First-principles data

Y₂Ru [Pnma, No. 62], NM calculation | r2SCAN | atomic volume: 24 A^3/atom
LuBi₂O₄Cl [P4/mmm, No. 123] | r2SCAN+D4 | atomic volume: 16 A^3/atom [measured: volume = 16.18 Å³/atom (diffraction)]
La₃RhO₆ [R3̄, No. 148] | r2SCAN | atomic volume: 16 A^3/atom
Ba3Mn2O8 [R-3m] | HSE06 | atomic volume: 16 A^3/atom [measured: volume = 15.53 Å³/atom (295 K, diffraction)]
TmPt [Pnma, No. 62] | r2SCAN | atomic volume: 21 A^3/atom
La₂Rh₂Zn [C2/c, No. 15] | r2SCAN | atomic volume: 22 A^3/atom
Na₂AuSb [Cmcm, No. 63] | r2SCAN+rVV10 | atomic volume: 25 A^3/atom [measured: volume = 25.62 Å³/atom (diffraction)]
CaPd₂P₂ [I4/mmm, No. 139] | r2SCAN | atomic volume: 17 A^3/atom
ScHfB4 [Pmmm] | r2SCAN | atomic volume: 10 A^3/atom
Ti₆SiN₄ [Cmcm, No. 63] | r2SCAN | atomic volume: 11 A^3/atom
CaY₃Ag₄ [P4/mmm, No. 123] | r2SCAN | atomic volume: 24 A^3/atom
Bi3SbTe6 [R3m] | HSE06+D3 | atomic volume: 32 A^3/atom
Cu₂Ga₂TeSe₃ [C2, No. 5] | r2SCAN | atomic volume: 23 A^3/atom
C14 CeOs2 [P63/mmc] | r2SCAN | atomic volume: 18 A^3/atom
Ba₃In₂O₆ [I4/mmm, No. 139] | r2SCAN | atomic volume: 17 A^3/atom [measured: volume = 17.33 Å³/atom (diffraction)]
Fe₄Ni₅ [P4/mmm, No. 123] | r2SCAN | atomic volume: 11 A^3/atom
SrCa₃Sn₄O₁₂ [Pm, No. 6] | r2SCAN | atomic volume: 13 A^3/atom
Pb₇CuZr₈O₂₄ [P1, No. 1] | B3LYP | atomic volume: 15 A^3/atom
Y₉Ga₅S₂₁ [R3, No. 146] | r2SCAN | atomic volume: 21 A^3/atom
NiAs-type PtBi [P63/mmc] | PBEsol | atomic volume: 23 A^3/atom [measured: volume = 22.13 Å³/atom (diffraction)]
In₂HfI₆ [R3̄, No. 148] | r2SCAN+rVV10 | atomic volume: 40 A^3/atom
Si₂(CN₂)N₂ [C2, No. 5] | r2SCAN+rVV10 | atomic volume: 13 A^3/atom
D03 Fe3Co [Fm-3m] | r2SCAN | atomic volume: 11 A^3/atom
Pd₂Ga [Pnma, No. 62] | r2SCAN | atomic volume: 15 A^3/atom [measured: volume = 14.43 Å³/atom (295 K, diffraction)]
Mg₃₂WPt₁₆Sn₁₅ [Fmm2, No. 42] | r2SCAN | atomic volume: 19 A^3/atom
Ra₅Si₂N₆ [P2₁2₁2₁, No. 19] | r2SCAN | atomic volume: 20 A^3/atom
K₂Pd₃Se₄ [Fddd, No. 70] | r2SCAN | atomic volume: 26 A^3/atom
Ba₃(PO₄)₂ [R3̄m, No. 166] | r2SCAN | atomic volume: 15 A^3/atom [measured: volume = 14.54 Å³/atom (diffraction)]
rutile CrO₂ [P4₂/mnm, No. 136] | r2SCAN | atomic volume: 9 A^3/atom [measured: volume = 9.50 Å³/atom (diffraction)]
GaV₃O₉ [C2/c, No. 15] | HSE06 | atomic volume: 15 A^3/atom
Na₂Au₃Zn [R3̄m, No. 166] | r2SCAN+rVV10 | atomic volume: 19 A^3/atom
Mg₂HgSe₃ [Cmc2₁, No. 36] | r2SCAN+rVV10 | atomic volume: 27 A^3/atom